Mo4WAl [C2/m], (001) in-plane biaxial strain of +2%, no out-of-plane cell relaxation by DFT (r2SCAN) => mean nearest-neighbor separation 2.716 angstrom, minimum first-shell coordination distance d_min of Mo 2.685 angstrom, longest Mo bond length in the first coordination shell 3.279 angstrom
Zn3SSe2 [P3m1] by PET-OMAD-S+D3(BJ) (machine-learned potential) => cell volume per atom 20.6 Å³/atom
Sn2ZrS4Te2 [P-3m1] by DFT (LDA) => average DOS within approximately ±0.2 eV of the Fermi level 0.297 states/eV per atom
β-WB [Cmcm], +1.6% [010] uniaxial strain, lateral dimensions fixed by hybrid DFT (HSE06) => calculated bandgap energy 0.00 eV [observed: unstrained WB (β, orthorhombic Bf CrB-type, Cmcm): band gap = 0 eV (metallic, no gap)]
ZrHf4Co [P4/mmm] by HSE12 => average DOS within approximately ±0.2 eV of the Fermi level 0.653 states/eV per atom
HfTiVTe6 [P3m1], (0001) in-plane biaxial strain of -0.8% by HSE06+D3(BJ) => largest local spin magnetic moment μ_spin 1.698 μB
Sr2Pt6Sn [C2/m] by DFT (r2SCAN) => ρ_calc 13.53 g cm⁻³, mean nearest-neighbor separation 2.751 angstrom, lattice parameter a 9.908 angstrom, lattice parameter b 5.746 angstrom, c lattice constant 6.496 angstrom, β (conventional cell) 103.6 deg
Sn2VSe4Te2 [P3m1] by r2SCAN+rVV10 => average DOS within approximately ±0.2 eV of the Fermi level 0.601 states/eV per atom
Ni2CrTaO6 [R3] by OFR2 (remark: doubtful) => conduction-band effective mass 3.11 m_0
GeClBr [C2/m], under 2 GPa pressure by GAM (remark: doubtful) => harmonic mean of the directional hole effective masses 1.380 m_0
In5BAlN7 [R3m] by PET-OMAD-S (machine-learned potential) => frequency of the lowest Γ-point optical mode (negative values denote imaginary frequencies) -587.2 cm-1
YNi2Ga2 [Fddd] by hybrid DFT (HSE06) => average DOS within approximately ±0.2 eV of the Fermi level 0.496 states/eV per atom
cubic perovskite TlMnF3, uniaxially strained by -2% along [001] by DFT-PBEsol => largest local spin magnetic moment μ_spin 4.472 μB, magnetocrystalline anisotropy energy (positive for an easy axis) 0.002 meV/atom, magnetocrystalline anisotropy energy per unit volume (positive values favor an easy axis) 0.021 MJ/m³, orbital moment of the most magnetic element -0.001 μB, strain energy 1.877 meV/atom, axial stress under uniaxial loading (tensile positive) -1.829 GPa [observed: unstrained TlMnF3 (cubic perovskite, Pm-3m): ordered moment = 4.9 μB (for Mn, 4.2 K, neutron diffraction)]
PdGa2F5 [P4/mmm] by SevenNet-l3i5 (machine-learned potential) (remark: without LO-TO splitting) => maximum zone-center phonon frequency (no LO-TO splitting) 515 cm-1
ZnCuAl4O8 [F-43m], under 8 GPa pressure by DFT (r2SCAN) => lattice parameter a 7.984 angstrom, ρ_calc 4.762 g cm⁻³, mean nearest-neighbor separation 1.894 angstrom
MgHf5 [P-62m] by DFT-PBEsol => frequency of the lowest Γ-point optical mode (negative values denote imaginary frequencies) 76.20 cm-1
wurtzite GaP [P63mc], +1.5% shear strain between [1-100] and [0001] by DFT-PBEsol => calculated bandgap energy 1.29 eV [observed: GaP (P63mc): band gap = 2.19 eV (nanostructure, film, 10 K, photoluminescence excitation)]
Sn2S3 [C2/m] by DFT (r2SCAN) => mean bond length between the Sn site and its 6 nearest neighbours 2.705 angstrom
MgScGa6 [P4/mmm] by PET-OMat-S (machine-learned potential) => single-crystal elastic constant C44 18.82 GPa, VRH Poisson's ratio 0.360, polycrystalline P-wave velocity 3.806 km/s, polycrystalline transverse sound velocity 1.780 km/s, Debye temperature derived from elastic moduli 226.8 K
LiNbPtZn [F-43m] by DFT (LDA) => E_form -0.47 eV per atom
HgSnSeTe [P3m1] by rVV10 => cell volume per atom 34.2 Å³/atom
NpTe [Fm-3m] by DFT-PBEsol => average DOS within approximately ±0.2 eV of the Fermi level 4.145 states/eV per atom, mean carrier speed at the Fermi energy 0.871 10⁵ m/s, spin polarization around the Fermi energy 89.06 %, G_VRH 31.08 GPa, modulus of elasticity (Hill average) 81.09 GPa, single-crystal elastic constant C11 206.3 GPa
PbTaNO2 [Imma] by hybrid DFT (HSE06) (remark: doubtful) => conduction-band effective mass 0.36 m_0
Pb3CdSe4 [Amm2] by evGW0@PBEsol => calculated minimum direct energy gap 1.010 eV, median photon energy of the optical transitions 3.187 eV
TiMoCo8Al2 [P3m1] by DFT (LDA) => magnetic moment 0.18 μ_B/atom
In2Se [Fmm2], with the lattice vectors of In2Te by DFT-PBEsol => average DOS within approximately ±0.2 eV of the Fermi level 0.255 states/eV per atom, mean carrier speed at the Fermi energy 6.246 10⁵ m/s
Co3NiAl2 [Cm], (100) in-plane biaxial strain of +1.6%, no out-of-plane cell relaxation by HSEsol => average DOS within approximately ±0.2 eV of the Fermi level 0.255 states/eV per atom, spin polarization around the Fermi energy -15.01 %, largest local spin magnetic moment μ_spin 1.813 μB
Y2CuAgSe4 [C2/m], C2/m chemical order, 0% hetero-pairs by hybrid DFT (HSE06) => ρ_calc 5.536 g cm⁻³, mean nearest-neighbor separation 2.624 angstrom, lattice parameter a 13.44 angstrom, lattice parameter b 8.301 angstrom, c lattice constant 9.855 angstrom, β (conventional cell) 133.4 deg
C6H18BGaO [P2_1/c] by r2SCAN+D3(BJ) (remark: doubtful: the cell isn't fully relaxed) => harmonic mean of the directional hole effective masses 4.133 m_0
Pt [Fm-3m], -1.2% uniaxial strain along [001] by PET-MAD-S 1.6 (machine-learned potential) => cell volume per atom 15.4 Å³/atom [observed: unstrained Pt (Fm-3m): volume = 15.08 Å³/atom (diffraction)]
Cs3VO2S2 [Imm2] by DFT (r2SCAN) => E_form -1.88 eV per atom
TiVO3 [R3c] by PBE+U => cell volume per atom 10.8 Å³/atom